Compound  Symmetry  Theory  Remark  Result  measured
RbScSe2O6  #166  HSE06 hybrid DFT  -  calculated smallest direct gap 5.09 eV; calculated band-gap energy (incl. SOC) 4.87 eV  RbScSe2O6 (P63mc): optical gap = 4.9 eV (298 K, UV-vis diffuse reflectance)
InLu3S6  #36  HSE06 hybrid DFT  -  calculated smallest direct gap 3.23 eV  -
NbLa2KO6  #14  HSE06 hybrid DFT  -  calculated smallest direct gap 5.27 eV; calculated band-gap energy (incl. SOC) 5.24 eV; density ρ 5.32 g cm⁻³; energy relative to the most stable decomposition products 84 meV atom⁻¹  -
IrSbSe4  #14  HSE06 hybrid DFT  -  calculated smallest direct gap 1.29 eV  -
AlReGe  #107  HSE06 hybrid DFT  -  calculated smallest direct gap 1.12 eV  -
Zn2TeS  I-42d  HSEsol  -  calculated smallest direct gap 2.48 eV; calculated band-gap energy (incl. SOC) 2.34 eV; density ρ 5.19 g cm⁻³; energy relative to the most stable decomposition products 37 meV atom⁻¹  ZnS0.5Te0.5 (alloy): band gap = 2.36 eV
AlGaHgSe4  #82  r2SCANh  -  calculated smallest direct gap 2.11 eV; calculated band-gap energy (incl. SOC) 1.98 eV; density ρ 5.60 g cm⁻³; energy relative to the most stable decomposition products 1 meV atom⁻¹  -
ZrPbO4  #88  HSE06 hybrid DFT  -  calculated smallest direct gap 3.03 eV; calculated band-gap energy (incl. SOC) 3.05 eV  -
aluminium arsenide (AlAs)  -  HSE06 hybrid DFT  -  calculated smallest direct gap 2.85 eV; calculated band-gap energy (incl. SOC) 1.99 eV; density ρ 3.69 g cm⁻³; energy relative to the most stable decomposition products -615 meV atom⁻¹  smallest direct gap = 3.02 eV, band gap = 2.15 eV (zincblende, 298 K), density = 3.7 g/cm³ (zincblende, 298 K)
SnIn2ZnP4  #82  r2SCAN meta-GGA  -  calculated smallest direct gap 1.08 eV  -
caesium hexachloroniobate(V) (CsNbCl6)  #15  HSE06 hybrid DFT  -  calculated smallest direct gap 3.41 eV  -
YbSe2  I4/mcm  HSE06 hybrid DFT  -  calculated smallest direct gap 1.26 eV; calculated band-gap energy (incl. SOC) 0.38 eV  -
BiDy3O3  #12  HSE06 hybrid DFT  4f levels left out  calculated smallest direct gap 1.14 eV  -
AgHg2GaS4  Pmn21  r2SCAN+rVV10  -  calculated smallest direct gap 0.62 eV  -
WMg3O6  #148  HSE06 hybrid DFT  -  calculated smallest direct gap 4.91 eV  -
Sr6N3I2Br  P-3m1  r2SCAN meta-GGA  -  calculated smallest direct gap 2.27 eV  -
chromium sulfur bromide (CrSBr)  #216  HSE06 hybrid DFT  -  calculated smallest direct gap 2.44 eV  CrSBr (Pmmn): optical gap = 1.37 eV (20 K, exciton resonance from polarised reflectance)
Mg2InSbN4  Pmn21  HSE06 hybrid DFT  -  calculated smallest direct gap 2.29 eV; calculated band-gap energy (incl. SOC) 2.29 eV; density ρ 5.12 g cm⁻³; energy relative to the most stable decomposition products 84 meV atom⁻¹  -
Ag2ZnSiSe4  I-4  HSE06 hybrid DFT  -  calculated smallest direct gap 1.97 eV; density ρ 5.32 g cm⁻³; energy relative to the most stable decomposition products -4 meV atom⁻¹  -
CaGa2As2  P2/m  HSE06 hybrid DFT  -  calculated smallest direct gap 1.04 eV  -
CrBiO4  #141  HSE06 hybrid DFT  -  calculated smallest direct gap 1.65 eV  -
TlGe3SbTe5  #160  HSE06 hybrid DFT  -  calculated smallest direct gap 0.74 eV  -
Hg3Cs2I8  #8  HSE06 hybrid DFT  -  calculated smallest direct gap 2.61 eV; calculated band-gap energy (incl. SOC) 2.31 eV  -
AlAgSeS  #9  HSE06 hybrid DFT  -  calculated smallest direct gap 2.72 eV  -